DFT results

MGGAC predicts that KAuS2 (Pmmm) has a mean electron effective mass of 0.39 m_e.
rMS-RPBEl predicts that tetragonal CoGe2IrLu (No. 119) (+1.5% biaxial strain in the (001) plane) has a density of states within about 0.2 eV of the Fermi level of 0.395 states/eV per atom, an energy relative to the unstrained cell of 5.865 meV/atom and a mean in-plane stress, positive in tension of 4.149 GPa.
GGA-PBEsol predicts that rhombohedral Cs3PS3 (No. 160) (+0.75% uniaxial strain along [1-100]) has an energy relative to the unstrained cell of 0.079 meV/atom and a uniaxial stress, positive in tension of 0.102 GPa.
optB86b-vdW+U predicts that rhombohedral CaNi4O8 (No. 166) (+1.5% biaxial strain in the (0001) plane) has a net magnetic moment of 0.2 μB/atom.
r²SCAN gives monoclinic CaCdCl2O2Pb (No. 8) a static dielectric constant of 13.
vdW-DF-C09 gives monoclinic CuKMgS2 (No. 13) (+1.5% shear strain between [001] and [010]) a theoretical smallest direct gap of 2.594 eV.
r²SCAN gives CsRb2MgCl5 (Immm) a volume of 32 Å³/atom.
GGA-PBEsol predicts that orthorhombic ordered AlP0.5As0.25Sb0.25 (No. 25) has a mean electron effective mass of 0.27 m_e.
SOGGA11 gives orthorhombic C4HfNbTi2 (No. 25) a volume of 11 Å³/atom.
PBEsol+D3(BJ) predicts that rhombohedral Ba2BiO6Sb (+2% biaxial strain in the (0001) plane) has an energy relative to the unstrained cell of 9.061 meV/atom and a mean in-plane stress, positive in tension of 4.585 GPa.
LDA gives monoclinic Al2Se5 (No. 12) (-2% uniaxial strain along [010]) a lowest optical phonon at the zone centre (negative if imaginary) of 52.45 cm⁻¹.
MACE-MPA-0 (machine-learned potential) predicts that NiAs-type NiS (remark: without LO-TO splitting) has a highest zone-center phonon frequency of 264 cm-1. In the lab, NiS (R3m) shows a highest zone-centre phonon of 370 cm⁻¹ (Raman).